Calculated properties

[r2SCAN+rVV10] monoclinic HfZrSeS5 in Pm: compression modulus = 42 GPa
[r2SCAN+rVV10] orthorhombic CaTiO3 (001) surface in Pnma: valence band maximum below the vacuum level = 6.45 eV
[Meep, on r2SCAN with the gap of HSE06] triclinic Sr4Hf3TiO12 in P-1: extinction ratio of the wire grid at 193 nm = 6.4 dB, transmittance of the wire-grid polariser at a wavelength of 193 nm = 67 %
[r2SCAN+rVV10] orthorhombic Th3Au in Cmcm: magnetization M = 0.00 μB per atom
[r2SCAN+rVV10] tetragonal Hg4BeIn2Te8 in I-4m2: BTE-calculated LTC along the a axis at room temperature using r2SCAN = 0.64 W/m·K, phonon thermal conductivity along b at room temperature from r²SCAN Boltzmann transport calculations = 0.64 W/m·K, lattice contribution to the c-axis thermal conductivity at room temperature from Boltzmann transport theory at the r2SCAN level = 0.60 W/m·K, thermal-conductivity-weighted median phonon mean free path at room temperature from r2SCAN BTE calculations = 6.5 nm, isotope-pure κph at room temperature, averaged over directions (BTE, r2SCAN) = 0.63 W/m·K, four-phonon (4ph) share of scattering among the phonons responsible for heat transport at room temperature from the Peierls–Boltzmann equation in r2SCAN = 30.4 %
[r2SCAN+DMFT at 600 K with a fixed double counting, paramagnetic] tetragonal Ba2MnZn2As2O2 in I4/mmm, double counting: fixed, kelvin: 600: largest long-lived local moment along one axis in paramagnetic DMFT = 4.71 μ_B, largest DMFT instantaneous local moment m_inst along the spin quantisation axis = 4.74 μ_B
[HSE06 hybrid DFT] orthorhombic Rb2Pd3S4 in Fddd: calculated smallest direct band-gap energy Eg,dir = 2.40 eV
[r2SCANh] spinel ZnGa2O4 in Fd-3m: calculated smallest direct band-gap energy Eg,dir = 4.41 eV, calculated band gap with SOC = 4.22 eV, ρ = 6.24 g/cm³, energy relative to competing phases = -55 meV/atom; vs observed: density = 6.1544 g/cm³
[r2SCAN meta-GGA] monoclinic SrP3 in C2/m, temperature: 600: LTC in the direction of easiest heat flow at 600 K from the phonon Boltzmann equation at the r2SCAN level = 1.66 W/m·K, isotope-pure κph at T = 600 K, averaged over directions (BTE, r2SCAN) = 1.42 W/m·K, four-phonon (4ph) share of scattering among the phonons responsible for heat transport at 600 K from the Peierls–Boltzmann equation in r2SCAN = 15.0 %, thermal-conductivity-weighted median phonon mean free path at 600 K from r2SCAN BTE calculations = 16.6 nm, BTE-calculated LTC along the a axis at 600 K using r2SCAN = 1.24 W/m·K, phonon thermal conductivity along b at 600 K from r²SCAN Boltzmann transport calculations = 1.43 W/m·K
[AMSET without the carriers' screening of phonons (r2SCAN's bands fitted to HSE06's, with spin-orbit coupling)] monoclinic Ba2ZnSi2O7 in C2/c: electron mobility at 900 K (AMSET) = 5 cm²/(V s), maximum n-type power factor at 900 K (AMSET) = 1.7 μW/(cm K²), AMSET-predicted Seebeck coefficient α at 900 K for 10¹⁹ cm⁻³ electron doping = -324 μV/K, ZT at optimal n-type doping (T = 900 K, assumed κL) = 0.13, electron mobility μe at 900 K along the second-highest-mobility axis (AMSET) = 5 cm²/(V s), polar optical phonon scattering rate of electrons in the pure crystal at 900 K = 725.6 per ps
[r2SCAN, with independent particles] L21 LaAg2In: k_film(248 nm) = 2.15, film refractive index at 248 nm = 1.70
[r2SCAN meta-GGA] orthorhombic Zr4InC2 (011) surface in Cmcm: surface energy = 1.86 J m-2
[r2SCAN meta-GGA] K2AsS3 in P21/c: magnetization M = 0.00 μB per atom
[HSE06 hybrid DFT] orthorhombic CuAlTeS in I212121: heat of formation = -0.69 eV per atom
[r2SCAN, of the electrons alone, at long wavelengths] tetragonal BaO2 in I4/mmm: optical refractive index = 1.832, birefringence Δn = 0.069; vs observed: refractive index = 1.775 (at 589 nm, middle principal value)
[HSE06 hybrid DFT] monoclinic Sc4GeTe4 in C2/m (remark: without scattering by electrons): phonon thermal conductivity along a at room temperature from the BTE with HSE06 force constants = 3.65 W/m·K, phononic thermal conductivity κph parallel to the crystallographic b axis at room temperature from the BTE at the HSE06 level = 5.69 W/m·K, κL along c at room temperature (HSE06, phonon BTE) = 3.57 W/m·K, average isotopically pure lattice thermal conductivity at room temperature (BTE, HSE06) = 4.41 W/m·K, HSE06 BTE lattice thermal conductivity κL in the best-conducting direction at room temperature = 5.69 W/m·K
[a learned potential, on a structure that the potential relaxed and DFT didn't] monoclinic Sr3Al2O6 in C2/c: mean atomic volume of the structure optimised with a machine-learned potential and not with DFT = 14.10 Å^3/atom, energy of formation ΔEf from a machine-learned interatomic potential at the geometry optimized with that potential rather than DFT = -3.295 eV per atom, energy relative to competing phases from a machine-learning potential, on a geometry optimized with the potential but not with DFT = 48 meV/atom; vs observed: Sr3Al2O6 (Pa-3): formation enthalpy = -844.79 kcal/mol (298 K)
[HSE06 hybrid DFT] orthorhombic InSbS in Pnma: calculated smallest direct band-gap energy Eg,dir = 1.80 eV
[r2SCAN meta-GGA] ZrTi3N4 in Pm-3m: calculated energy gap = 0.00 eV
[r2SCAN+rVV10] hexagonal NdRh6Sb4 in P-6m2: cell volume per atom = 18.1 Å^3/atom
[HSE06 hybrid DFT] orthorhombic Na2CuP in Cmcm: heat of formation = -0.44 eV per atom
[anisotropic Eliashberg theory in PBEsol] orthorhombic TiIrGe in Pnma: anisotropic Eliashberg Tc = 6.0 K; vs observed: superconducting temperature = 2.24 K (roughly, by resistivity, susceptibility and heat capacity, on a polycrystal)
[r2SCAN, with independent particles] tetragonal CsAu3Pb4 in P4/mmm: k_film(365 nm) = 2.68, film refractive index at 365 nm = 2.03
[r2SCAN meta-GGA] TbCuAsH in P4/nmm, (103) surface: work function = 3.77 eV